When Sn at a substitutional site (Sn_{P}) in a sheet of P (1 in every 32 substituted) is calculated with r²SCAN, the unit cell dimension a is 3.281 Å, the thickness between the outermost atoms is 1.867 Å, the average distance from the dopant site to its 3 nearest neighbors is 2.695 Å and the per-atom area change ΔA/A_0 is 0.800 %.

When calcite CaCO₃ (space group R3̄c) is calculated with GGA-PBE, the unit cell dimension a is 5.054 Å, the length of lattice vector c is 17.24 Å, the mass density is 2.615 g/cc, the average distance from each atom to its closest neighbor is 1.517 Å and the average nearest-neighbor distance around C (CN = 3) is 1.300 Å. When it is measured, a = 4.987, c = 17.034 Å (298 K, diffraction) and the density is 2712 kg/m³ (calcite).

We ran GGA-PBE on Zn substituting for Hg in MgPtHgSi (space group P63mc) (1 in 8) and found that its unit cell dimension a is 4.307 Å, its length of lattice vector c is 8.995 Å, its average distance from the dopant site to its 11 nearest neighbors is 2.827 Å and its per-atom volume change ΔV/V_0 is -1.146 %.

When a Ge substitutional on Sb (Ge_{Sb}) (next to 2 Al and 2 In) in In₂GaAlSb₄ (indium gallium aluminum antimonide) (space group Pmm2) (1 in every 16 substituted) is calculated with GGA-PBEsol, the unit cell dimension a is 4.445 Å, the b lattice parameter is 8.864 Å, the length of lattice vector c is 6.331 Å, the average distance from the dopant site to its 4 nearest neighbors is 2.547 Å and the per-atom volume change ΔV/V_0 is -1.411 %.

We ran DFT-LDA on zinc-blende SnC (space group F4̄3m) and found that its unit cell dimension a is 5.000 Å.

We ran GGA-PBEsol on a Ga substitutional on Zn (Ga_{Zn}) in ilmenite ZnSnO₃ (1 in every 8 substituted) and found that its unit cell dimension a is 5.329 Å, its length of lattice vector c is 14.03 Å, its average distance from the dopant site to its 6 nearest neighbors is 2.060 Å and its per-atom volume change ΔV/V_0 is 0.460 %.

When a Bi substitutional on Te (Bi_{Te}) (3-fold site) in Te₆O₁₁Br₂ (space group Cmcm) (1 in every 12 substituted) is calculated with r2SCAN+D3(BJ), the unit cell dimension a is 11.80 Å, the b lattice parameter is 6.948 Å, the length of lattice vector c is 15.65 Å, the average distance from the dopant site to its 3 nearest neighbors is 2.194 Å and the per-atom volume change ΔV/V_0 is 0.935 %.

When HfNbCN (space group R3m) is calculated with DFT-LDA, the unit cell dimension a is 3.146 Å and the length of lattice vector c is 15.51 Å.

We ran GGA-PBEsol on a Cd substitutional on In (Cd_{In}) in LiSrIn₃P₄ (lithium strontium indium phosphide) (space group P4̄3m) (8.33% Cd substitution) and found that its unit cell dimension a is 6.150 Å, its average distance from the dopant site to its 4 nearest neighbors is 2.627 Å and its per-atom volume change ΔV/V_0 is 0.038 %.

We ran GGA-PBEsol on Ni3CuAl4 (space group R-3m) and found that its unit cell dimension a is 4.077 Å and its length of lattice vector c is 19.99 Å.

We ran PBE+D3(BJ) on a Cl substitutional on S (Cl_{S}) (site 5 of 6) in HfNbSnS₆ (hafnium niobium tin sulfide) (space group P3m1) (1 in every 24 substituted) and found that its unit cell dimension a is 3.563 Å, its length of lattice vector c is 17.32 Å, its average distance from the dopant site to its 3 nearest neighbors is 2.711 Å and its per-atom volume change ΔV/V_0 is 1.658 %.

We ran GGA-PBE on Cd₃HgTe₄ (cadmium mercury telluride) (space group R3m) and found that its unit cell dimension a is 4.697 Å and its length of lattice vector c is 45.94 Å.

When LiGaTe₂ (lithium gallium telluride) (space group P4̄m2) is calculated with GGA-PBEsol, the unit cell dimension a is 4.236 Å, the length of lattice vector c is 6.480 Å, the mass density is 4.738 g/cc, the average distance from each atom to its closest neighbor is 2.653 Å and the average nearest-neighbor distance around Te (CN = 4) is 2.667 Å.

When an As substitutional on S (As_{S}) (site 4 of 4) in LiAgP₂S₆ (space group C2) (16.7% As substitution) is calculated with GGA-PBEsol, the unit cell dimension a is 10.74 Å, the b lattice parameter is 6.990 Å, the length of lattice vector c is 6.402 Å, the average distance from the dopant atom to the nearest neighboring atom is 2.204 Å and the per-atom volume change ΔV/V_0 is -0.545 %.

We ran r²SCAN on a F substitutional on S (F_{S}) in Zr₂N₂S (space group P6₃/mmc) (1 in every 8 substituted) and found that its unit cell dimension a is 3.617 Å, its length of lattice vector c is 12.82 Å, its average distance from the dopant site to its 12 nearest neighbors is 2.965 Å and its per-atom volume change ΔV/V_0 is -0.378 %.

When Ti8Al2C3N3 (space group P3m1) is calculated with GGA-PBE, the unit cell dimension a is 3.040 Å, the length of lattice vector c is 23.49 Å, the mass density is 4.549 g/cc, the average distance from each atom to its closest neighbor is 2.199 Å and the average nearest-neighbor distance around Al (CN = 12) is 2.953 Å.